Simulation summary

Hf2ZrTiN2 (hafnium zirconium titanium nitride) in Amm2, orthorhombic, (010)-oriented surface, thickness t = 11.2 Å by r2SCAN → mean distance to the nearest neighbour 2.157 Å, distance between the film's outermost nuclei 10.31 Å, shortest distance between two atoms 2.079 Å
MgHg2ZnS4 (magnesium mercury zinc sulfide) in P3m1, trigonal, Cd on the Hg site (CdHg) (site 2 of 2), 12.5% Cd doping by HSE06 → lattice constant a 4.053 Å, lattice constant c 13.26 Å, mean distance from the doped site to its 4 nearest neighbours 2.524 Å, change in volume per atom -0.125 %
SnTe5 (tin telluride) in P2/m, monoclinic by PET-MAD-S 1.6 (machine-learned potential) → formation energy -0.06 eV per atom
BaMo2O6 (barium molybdenum oxide) in P-31m, trigonal by PET-OMat-S (machine-learned potential) → highest zone-centre vibration of the computed cell 718.8 cm⁻¹
Mo3Ta3C5N in P2, monoclinic by r2SCAN → bulk modulus 338 GPa
Pd3Ag2Sn in P2/m, (001) surface, 6.9 Å film by rev-vdW-DF2 → density of states within about 0.2 eV of the Fermi level 0.322 states/eV per atom
BaSr5Ti4O14 (barium strontium titanium oxide) in Cmmm, orthorhombic by rigid-ion Morse (force field) → bulk modulus 133 GPa
Fe-Ni compound FeNi2 in P-62m, hexagonal by PBEsol → magnetic moment 1.28 μB per atom; vs experimental value: FeNi2 (alloy, Fm-3m): saturation moment per atom = 1.444 μB (2 K, SQUID)
Na2SrCoO4 (sodium strontium cobalt oxide) in I-4, tetragonal, (100)-oriented surface, thickness t = 8.5 Å by PBEsol → largest spin moment on one atom 1.914 μB
La-Ni-Ga compound LaNiGa3 in I4mm, tetragonal, Y on the La site (YLa), site fraction 1/5 by PBEsol → density of states within about 0.4 eV of the Fermi level 0.482 states/eV per atom
ZnBF5 in C2/c, monoclinic, Bi on the Zn site (BiZn), site fraction 1/4 by r2SCAN → net spin moment of the cell 1 μB
Pd3AsSe(001) surface in C2/m, monoclinic, thickness t = 12.8 Å by HSEsol → density of states within about 0.2 eV of the Fermi level 0.399 states/eV per atom
Co-Ni-Zn compound CoNiZn2 in Fm-3m, cubic by r2SCAN (remark: doubtful: it includes the strain energy of another functional's geometry) → formation energy -0.07 eV per atom
Zr3VTe8 (zirconium vanadium telluride) in R-3m, rhombohedral, Sb on the Te site (Sb(Te)) (next to 1 V and 2 Zr), site fraction 1/16 by r²SCAN+D3(BJ) (remark: doubtful: it includes the strain energy of another functional's geometry) → substitution energy 1.47 eV
La-Pd-Al compound LaPd4Al in Cmmm, orthorhombic, Hf on the La site (HfLa), site fraction 1/6 by r²SCAN+SOC (remark: doubtful: it includes the strain energy of another functional's geometry) → substitution energy 2.03 eV
AgCuSb (silver copper antimonide) in I4/mmm, tetragonal by r2SCAN → formation energy 0.07 eV per atom
Nb-Cu compound Nb3Cu2 in I4/mmm, tetragonal, (110)-oriented surface, thickness t = 6.9 Å by r2SCAN → mean distance to the nearest neighbour 2.637 Å, distance between the film's outermost nuclei 4.667 Å, shortest distance between two atoms 2.536 Å
RuPt8 in I4/mmm, (110) surface, 11.7 Å film by HSE06 → work function 5.72 eV
boron nitride (BN) in P-6m2, hexagonal by HSE06 → computed band gap 5.68 eV; vs experimental value: optical gap = 6.04 eV (deep-UV cryogenic micro-photoluminescence of the exciton)
pentavanadium trisilicide (V5Si3) in I4/mcm, tetragonal, (101)-oriented surface, thickness t = 10.4 Å by HSE06 → computed band gap 0.00 eV; vs experimental value: bulk V5Si3 (I4/mcm): band gap = 0 eV (metallic, no gap)
Co-Pt-Ni-Al compound Co2PtNi2Al5 in P4mm, tetragonal, neutral Al on the Ni site (AlNi) (site 1 of 2), 40 atoms/cell by r²SCAN+rVV10 → density of states within about 0.4 eV of the Fermi level 0.429 states/eV per atom
LiAgMn2TiSe6 in P312 by WC (remark: doubtful: it includes the strain energy of another functional's geometry) → formation energy -0.63 eV per atom
Sc-Zr-Rh compound Sc4ZrRh5 in P4/mmm, tetragonal, (110)-oriented surface, thickness t = 4.5 Å by optB88-vdW → work function 4.04 eV
Ti-W compound Ti3W4 in R-3m, rhombohedral, (0001)-oriented surface, thickness t = 19.0 Å by PBEsol → work function 4.59 eV